First-principles data

## BaCuSeF (space group #129), gap: HSE06, wavelength: 589, thickness: 500
r²SCAN with independent particles and HSE06's gap results
spread of the absorption onset energy E_onset between polarisations: 0.56 eV
absorption coefficient at 589 nm: 0.00 per μm
theoretical maximum solar cell efficiency for a film 500 nm thick: 7.0 %
electronic contribution to the relative permittivity at the independent-particle level: 5.30

## CsCl-type GdZn
r²SCAN results
atomic volume: 23.0 Å³ per atom
measured: volume 23.68 Å³/atom (diffraction)

## CeCu3Mn4O12 (space group #204), (211) slab
r²SCAN results
surface energy γ: 1.44 J/m2

## BaBe(AsO4)F (space group #9)
r²SCAN+rVV10 results
atomic volume: 13.1 Å³ per atom

## UMoSi (space group #62), (112) slab
r²SCAN results
remark: on (112), next to Mo and U
DFT-r2SCAN reaction barrier for H2 dissociation from the adsorbed molecular precursor: 0.01 eV
final-state energy for H2 dissociation onto adjacent sites (r2SCAN): -1.25 eV
transition-state (TS) energy for H2 splitting at the r2SCAN level: -0.66 eV

## Mn5Si3-type Y5Si3, interstitial chlorine atom (Cl_i)
r²SCAN results
Cl binding energy (one added atom): 3.50 eV
relaxation volume Ω_rel of an interstitial chlorine atom: 8.2 Å^3
change in total magnetic moment of the cell on adding one Cl atom: 0.00 μ_B

## Cu2Ga2SeS3 (space group #5), (101) slab
r²SCAN+rVV10 results
surface energy γ: 0.72 J/m2

## Ca2Pd5Au12 (space group R-3m)
r²SCAN results
ΔHf: -0.33 eV per atom

## zinc blende SnGe
r²SCAN results
calculated density: 5.51 g/cm^3
E_hull (compound itself excluded from the hull): 28 meV atom⁻¹
E_coh: 3.52 eV per atom
density of states at the Fermi level: 0.00 per eV per atom

## Sc4Bi3Te (space group #65)
GGA-PBEsol results
ΔHf: -0.86 eV per atom

## La17Sc6MoO36 (space group #1)
HSE06 results
calculated density: 5.67 g/cm^3
E_hull (compound itself excluded from the hull): 67 meV atom⁻¹

## Sc2Rh5SiB2 (space group #127)
r²SCAN results
elongation of the Wulff shape: 1
flatness of the minimum-surface-energy crystal shape: 1.11
percentage of total facet area from the dominant form in the equilibrium morphology: 43 %
⟨γ⟩_Wulff: 2.07 J/m2
nanoparticle formation energy (size 5 nm): -0.765 eV per atom
sphericity of the Wulff shape: 0.95